DFT results

Q: What does SevenNet-l3i5 (machine-learned potential) give for InGaAsP [I2₁2₁2₁]?
A: The mean atomic volume is 25.1 Å3/atom.

Experiment gives unstrained Ag3SbS3 (R3c) a volume of 21.91 Å³/atom (diffraction).
Q: What does LDA give for pyrargyrite (silver thioantimonite) (+2.4% biaxial strain in the (0001) plane)?
A: The mean atomic volume is 20.5 Å3/atom.

In experiments on Cd (P63/mmc), the volume is 21.59 Å³/atom (diffraction).
Task: estimate the PW91 result for hcp cadmium metal.
Answer: mean atomic volume 22.7 Å3/atom

Task: estimate the PBEsol result for VTiSi₂ [Cmmm] (+3% uniaxial strain along [001]).
Answer: mean atomic volume 13.4 Å3/atom

Q: What does PBE+U give for Ag6MnFe2O6 [C2/c]?
A: The mean atomic volume is 14.2 Å3/atom.

When Bi (R-3m) is measured, the volume is 34.99 Å³/atom (4 K, diffraction).
Q: What does PBE give for simple cubic bismuth?
A: The mean atomic volume is 35.1 Å3/atom.

Q: What does r2SCAN give for KIn2CP [P4mm]?
A: The mean atomic volume is 25.6 Å3/atom.

In experiments on NaPO3 (P21/c), the volume is 13.00 Å³/atom (diffraction).
Q: What does optB88-vdW give for NaPO3 [R3m]?
A: The mean atomic volume is 13.8 Å3/atom.

Task: estimate the r2SCAN result for In₃Ga₂AlSb₆ [Cm].
Answer: mean atomic volume 32.0 Å3/atom

As measured, PbSeO3 (P21/m) has a volume of 16.00 Å³/atom (diffraction).
Q: What does PBEsol give for PbSeO₃ (lead selenite) [P2₁/m]?
A: The mean atomic volume is 15.6 Å3/atom.

Q: What does PBEsol give for In₃GaSe₄ [Cmmm] (-1.5% uniaxial strain along [001])?
A: The mean atomic volume is 23.4 Å3/atom.

Task: estimate the PET-OMAD-S (machine-learned potential) result for KAgB₂H₈ [P3m1].
Answer: mean atomic volume 12.8 Å3/atom

Q: What does PET-OMat-S (machine-learned potential) give for Ta₃Ni₄ [R3̄]?
A: The mean atomic volume is 14.0 Å3/atom.

Q: What does PBEsol give for CdZnSSe [Pmm2]?
A: The mean atomic volume is 23.4 Å3/atom.

Q: What does r2SCAN give for Ni₄GeSi₃ [P2₁]?
A: The mean atomic volume is 12.2 Å3/atom.

Q: What does PET-OMat-S+D3(BJ) (machine-learned potential) give for ZnSiN₂ (zinc silicon nitride) [R3m]?
A: The mean atomic volume is 10.5 Å3/atom.

In experiments on unstrained Te (P3221), the volume is 33.77 Å³/atom (diffraction).
Q: What does PBE+D4 give for trigonal Te [P3121] (+2% biaxial strain in the (0001) plane)?
A: The mean atomic volume is 33.5 Å3/atom.

Experimentally, unstrained AgGaSe2 (I-42d) has a volume of 24.26 Å³/atom (diffraction).
Q: What does PBEsol give for chalcopyrite AgGaSe2 [I-42d] (-3.6% biaxial strain in the (001) plane)?
A: The mean atomic volume is 23.7 Å3/atom.

Q: What does PBE+D3(BJ) give for Ti₂SSeTe₂ [P3m1]?
A: The mean atomic volume is 22.4 Å3/atom.

Task: estimate the MACE-MPA-0 (machine-learned potential) result for HfTaSi₂ [Pmm2] (at 2.5 GPa).
Answer: mean atomic volume 16.3 Å3/atom

In the lab, InP (F-43m) shows a volume of 25.41 Å³/atom (diffraction).
Task: estimate the PET-OMat-S (machine-learned potential) result for zincblende indium(III) phosphide.
Answer: mean atomic volume 26.5 Å3/atom

As measured, unstrained MnNi3 (Pm-3m) has a volume of 11.60 Å³/atom (diffraction).
Task: estimate the MEAM (force field) result for MnNi₃ [P4/mmm] (-0.8% uniaxial strain along [001]).
Answer: mean atomic volume 11.3 Å3/atom

Task: estimate the optB86b-vdW result for HfZr₃O₈ [Cmmm].
Answer: mean atomic volume 10.9 Å3/atom

Task: estimate the PET-OMat-S (machine-learned potential) result for Si2GeO6 [C222] (+1.6% uniaxial strain along [100]).
Answer: mean atomic volume 15.0 Å3/atom

Task: estimate the PBE result for Cd₄HfSnO₈ [P2/m] (at 7.5 GPa).
Answer: mean atomic volume 12.7 Å3/atom

Q: What does PET-OMAD-S (machine-learned potential) give for Ta4NbVN6 [P-6] (at 7.5 GPa)?
A: The mean atomic volume is 10.6 Å3/atom.

Experimentally, unstrained Rb2SnI6 (Fm-3m) has a volume of 43.36 Å³/atom (diffraction).
Q: What does PBE give for cubic vacancy-ordered double perovskite rubidium hexaiodostannate (-1.2% biaxial strain in the (001) plane)?
A: The mean atomic volume is 46.1 Å3/atom.

Task: estimate the LDA result for CsTlBrF₂ [Imm2].
Answer: mean atomic volume 25.0 Å3/atom

Q: What does PET-OMat-S (machine-learned potential) give for PdAu₂ [Cmcm]?
A: The mean atomic volume is 17.0 Å3/atom.

Task: estimate the PBE result for Sn₃SiSe₈ [Immm].
Answer: mean atomic volume 27.2 Å3/atom

Experiment gives As (Cmce) at ambient pressure a volume of 22.43 Å³/atom (diffraction).
Q: What does LDA give for orthorhombic arsenic (at 2 GPa)?
A: The mean atomic volume is 20.5 Å3/atom.

Task: estimate the PBEsol result for K₄InTaCl₁₂ [R3̄m] (+1.5% biaxial strain in the (0001) plane).
Answer: mean atomic volume 28.6 Å3/atom